DFT results

## MgFeAlO4 (Imma), neutral Al-on-Mg antisite, 28-atom cell
LC-ωPBE results
remark: doubtful: the run may have ended in a false, metastable or unconverged electronic or spin state
calculated widest band gap in the vicinity of the Fermi level: 3.822 eV
calculated gap between the highest occupied and lowest unoccupied levels: 0.000 eV
net spin magnetisation per cell: 0.000 μB

## BaSr2AlO4F (I4/mcm), Cd_Sr center, site fraction 1/8
DD-r2SCANH results
calculated widest band gap in the vicinity of the Fermi level: 6.357 eV
calculated gap between the highest occupied and lowest unoccupied levels: 6.357 eV

## ordered KSbSe0.5Te1.5 (P1)
MS1 results
calculated widest band gap in the vicinity of the Fermi level: 1.113 eV
calculated gap between the highest occupied and lowest unoccupied levels: 1.113 eV

## Ba2VPO7 (Cm), Vac_O^{0} center (site 2 of 5), 33 atoms per supercell
HSE06 results
calculated widest band gap in the vicinity of the Fermi level: 3.938 eV
calculated gap between the highest occupied and lowest unoccupied levels: 3.938 eV

## Cu6TaVTe8 (P-4m2), Vac_Cu^{0} center (site 1 of 3), 32 atoms per supercell
HSE06 results
calculated widest band gap in the vicinity of the Fermi level: 1.389 eV
calculated gap between the highest occupied and lowest unoccupied levels: 0.000 eV

## Fr2CdSe2 (Ibam)
HSE06 results
calculated widest band gap in the vicinity of the Fermi level: 2.425 eV
calculated gap between the highest occupied and lowest unoccupied levels: 2.425 eV

## ilmenite-type lithium niobate (R-3), Se_O center, site fraction 1/24
SG4 results
remark: doubtful: the cell isn't fully relaxed
calculated widest band gap in the vicinity of the Fermi level: 2.546 eV
calculated gap between the highest occupied and lowest unoccupied levels: 2.546 eV
measured: LiNbO3 (R3c): optical gap = 3.9 eV (single crystal, 298 K, approximate, absorption edge near 320 nm, undoped, unreduced)

## KNbO3 (Amm2), H substituting for O (6-fold site), 1 in 18
HSE06 results
calculated widest band gap in the vicinity of the Fermi level: 2.868 eV
calculated gap between the highest occupied and lowest unoccupied levels: 0.000 eV

## AlB3N4 (P-43m), Ge_B center, site fraction 1/12
HSE06 results
calculated widest band gap in the vicinity of the Fermi level: 4.520 eV
calculated gap between the highest occupied and lowest unoccupied levels: 0.000 eV

## cristobalite-type germanium dioxide (P41212), V_Ge^{0} center, 24 atoms per supercell
DD-r2SCANH results
calculated widest band gap in the vicinity of the Fermi level: 4.236 eV
calculated gap between the highest occupied and lowest unoccupied levels: 4.236 eV
net spin magnetisation per cell: 4 μB
largest single-site spin moment (m_max): 0.927 μB
measured: undoped GeO2 (rutile, P42/mnm): band gap = 4.6 eV

## InPO4 (I41/amd), Sn substituting for In, 1 in 6
HSE06 results
calculated widest band gap in the vicinity of the Fermi level: 2.796 eV
calculated gap between the highest occupied and lowest unoccupied levels: 0.000 eV
measured: undoped InPO4 (orthorhombic, Cmcm): band gap = 4.5 eV

## ZrTe2S6 (C2/m)
HSE06+D3(BJ) results
calculated widest band gap in the vicinity of the Fermi level: 1.466 eV
calculated gap between the highest occupied and lowest unoccupied levels: 1.466 eV

## FrAg2CuSe2 (C2/m), Pb_Ag center, site fraction 1/8
DD-r2SCANH results
remark: doubtful
calculated widest band gap in the vicinity of the Fermi level: 1.408 eV

## LiCu3TiTe4 (P-43m), neutral Te vacancy, 36-atom cell
HSE12s results
calculated widest band gap in the vicinity of the Fermi level: 1.518 eV
calculated gap between the highest occupied and lowest unoccupied levels: 1.518 eV
measured: undoped LiCu3TiTe4 (P-43m): band gap = 1.34 eV (powder, diffuse reflectance)

## CaBi2TiO6 (R3), Sb substituting for Bi (3-fold site), 1 in 6
HSE06 results
calculated widest band gap in the vicinity of the Fermi level: 4.035 eV
calculated gap between the highest occupied and lowest unoccupied levels: 4.035 eV

## LiLa2FeO6 (R-3), Lu_La center, site fraction 1/8
HSE06 results
remark: not the ground state
calculated widest band gap in the vicinity of the Fermi level: 2.677 eV
calculated gap between the highest occupied and lowest unoccupied levels: 2.677 eV
net spin magnetisation per cell: 12 μB
largest single-site spin moment (m_max): 2.707 μB